First-principles data

hcp Sr(101̄0) surface, 14.5 Å film by optB86b-vdW → density of states within about 0.2 eV of the Fermi level 1.390 states/eV per atom
Li2CN2 (I4/mmm), (100) surface, 3.7 Å film by PBE0@PBE → calculated smallest direct gap 5.298 eV
hübnerite (MnWO₄), (001) slab, 10.0 Å film by GGA-PBE → calculated band gap 1.0 eV
YH₃O₃ (P6₃), Ca on the Y site (CaY), 1 in 4 by r²SCAN (remark: doubtful: the moment doesn't fit the electron count, so bands are partly filled on this k-mesh) → net spin moment of the cell 0.721 μB, largest spin moment on one atom 0.061 μB
Li₈HfO₆ (R3̄), N on the O site (NO), 8.33% N by GGA-PBEsol → net spin moment of the cell 0.999 μB, largest spin moment on one atom 0.500 μB
BiSbSe₂Te (R3m), sheet, 1 layer by GGA-PBE → calculated band gap 0.9 eV; vs experiment: bulk BiSbSe2Te (alloy, R-3m): band gap 0.16 eV (300 K, onset of infrared transmittance)
TiPtSe2Te2 (Cm), sheet, 2 layers by r²SCAN+D3(BJ) → calculated smallest direct gap 0.698 eV
Ga4SeS3 (P3m1), Br substituting for Se, under -2.4% of biaxial strain in the (0001) plane, 1 in 4 by PBE+D3(BJ) → lattice constant a 3.546 Å, lattice constant c 15.79 Å, mean distance from the doped site to its 3 nearest neighbours 2.657 Å, change in volume per atom -0.243 %
In2Ga4P3Sb3 (Pmm2), neutral Sb vacancy (site 2 of 2), 24-atom cell, from the pure elements by r²SCAN+D4 (remark: doubtful: it includes the strain energy of another functional's geometry) → formation energy 2.3 eV
Sc3Al (P63/mmc), Y substituting for Sc, 16.7% Y by MS2 → density of states within about 0.4 eV of the Fermi level 1.227 states/eV per atom
Sr4As2O, (100) film, about 7 Å thick (on the ordered crystal's own axes) by DFT-LDA → work function 3.2 eV
CaZn₃Cu₂ (P6/mmm) by vdW-DF-cx → calculated band gap 0.0 eV